Calculated properties

Task: estimate the DFT-PBEsol result for a neutral interstitial hydrogen atom in BaPt2As2 [I4/mmm, No. 139] (supercell size: 25 atoms, reference: pure elements).
Answer: defect formation enthalpy ΔHf -0.37 eV

Q: What does BEEF-vdW give for the MoPt5 (10-10) surface [P-62m, No. 189] (16.6 Å thin film) (remark: doubtful: it includes the strain energy of another functional's geometry)?
A: The surface energy per unit area is 1.88 J/m^2.

Q: What does DFT-r2SCAN give for HfZrTi3N5 [I4mm]?
A: The heat of formation is -1.89 eV/atom.

In experiments on undoped BaMoO4 (scheelite, I41/a), the optical gap is 4.47 eV (powder, ball-milled 30 min at 850 rpm, crystallite size 27 nm, UV-Vis absorption).
Q: What does GW (G₀W₀@r2SCAN) give for gallium at the molybdenum position in scheelite-type barium molybdate(VI) [I41/a, No. 88] (doped with 25% gallium)?
A: The calculated widest band gap in the vicinity of the Fermi level is 3.465 eV and the calculated gap between the highest occupied and lowest unoccupied levels is 1.300 eV.

Q: What does DFT-r2SCAN give for La2Pt3InGa4 [C222]?
A: The mean density of states in a window of roughly ±0.4 eV centred on EF is 0.526 states/eV per atom.

Q: What does rSCAN give for potarite (PdHg) [P4/mmm, No. 123]?
A: The mean density of states in a window of roughly ±0.4 eV centred on EF is 0.280 states/eV per atom.

Task: estimate the DFT-r2SCAN result for bismuth at the tellurium position (site 2 of 4) in a sheet of TaMoTe4 (substituted fraction x = 1/24).
Answer: lattice parameter a 3.400 Å, unit-cell edge length b 6.491 Å, thickness between the outermost atoms 4.508 Å, ⟨dNN⟩ (dopant site, 3-fold coordination) 2.971 Å and per-atom area change ΔA/A0 0.003 %

Q: What does DFT-r2SCAN give for silver at the iridium position (next to 6 Ir and 6 Ta) in Ta4Ir5 [I4/mmm, No. 139] (substituted fraction x = 1/15)?
A: The mean density of states in a window of roughly ±0.4 eV centred on EF is 0.649 states/eV per atom.

Task: estimate the r2SCAN+rVV10 result for silver at the tin position (site 1 of 2) in stannic sulfide [R-3m, No. 166] (substituted fraction x = 1/12) (remark: doubtful: the moment doesn't fit the electron count, so bands are partly filled on this k-mesh).
Answer: total magnetic moment per cell 0.778 μB and highest spin magnetic moment among all atomic sites 0.139 μB

Task: estimate the BEEF-vdW result for Au4Ag2Sn3 [C2/m, No. 12].
Answer: heat of formation -0.05 eV/atom

Task: estimate the TM result for silver at the nickel position in BaNi2Al9 [P6/mmm, No. 191] (substituted fraction x = 1/4).
Answer: mean density of states in a window of roughly ±0.4 eV centred on EF 0.378 states/eV per atom

Task: estimate the DFT-HSE06 result for a neutral vacant calcium site in Sr2CaCu2 [P4/mbm, No. 127] (supercell size: 30 atoms, reference: pure elements) (remark: doubtful: it includes the strain energy of another functional's geometry).
Answer: defect formation enthalpy ΔHf 0.57 eV

Experimentally, undoped MgMoO4 (C2/m) has a band gap of 4.97 eV (single crystal, optical absorption edge).
Q: What does DSH give for a neutral O interstitial in MgMoO4 [Cmcm] (36-atom cell)?
A: The calculated widest band gap in the vicinity of the Fermi level is 6.949 eV and the calculated gap between the highest occupied and lowest unoccupied levels is 6.949 eV.

Task: estimate the DFT-HSE06 result for the Zr2Ni4InGa (11-20) surface [P-3m1, No. 164] (10.4 Å thin film).
Answer: calculated VBM–CBM gap 0.00 eV

Task: estimate the DFT-PBEsol result for Ti5CN4 [I4/mmm, No. 139].
Answer: mean density of states in a window of roughly ±0.4 eV centred on EF 0.380 states/eV per atom

Task: estimate the DFT-r2SCAN result for the Ba2ThAg2Se5 (100) surface [C2/m, No. 12] (6.3 Å thin film).
Answer: CBM depth below vacuum 3.01 eV